DFT results

rock-salt hafnium nitride [Fm3̄m] / DFT-PBE / isotropic shear modulus 152 GPa / isotropic Young's modulus 383 GPa / isotropic Poisson's ratio 0.259 / elastic constant C11 572 GPa / elastic constant C12 111 GPa / elastic constant C13 111 GPa [observed: shear modulus 174 GPa (rock salt), Young's modulus 498 GPa (rock salt, orientation average from single-crystal elastic constants), Poisson's ratio 0.25 (cubic), C11 679 GPa (rock salt), C12 119 GPa (295 K, neutron scattering)]
BaGa2Ge2O8 [P21/c] / HSE06+D3 (remark: of the electrons alone, at long wavelengths) / refractive index 1.66 / birefringence 0.0220
defect chalcopyrite ZnGa2S4 [I-4], on the r2SCAN structure / r2SCANh / calculated band gap 3.57 eV
rock-salt CrN [Fm-3m] / B3LYP / spin moment of Cr 2.44 μB [observed: ordered moment 2.4 μB (for Cr, in the orthorhombic phase below the Néel point, by neutron diffraction)]
orthorhombic yttrium orthoferrite / PBEsol+U, on the crystal relaxed again in that, with a U of 3.5 eV on Fe (remark: the highest of several in any direction) / LO phonon at Γ 627 cm⁻¹
K2Mo2O7 [P-1] / PBE+D3 / volume 16.2 Å³/atom [observed: volume 15.79 Å³/atom (diffraction)]
half-Heusler titanium nickel tin / DFT-PBE / calculated least direct gap 1.20 eV
CSTi₂ [P6₃/mmc] / DFT-HSE06 / lattice constant a 3.176 Å / lattice constant c 11.176 Å [observed: a = 3.209, c = 11.21 Å (Ti4C2S2 type, 298 K)]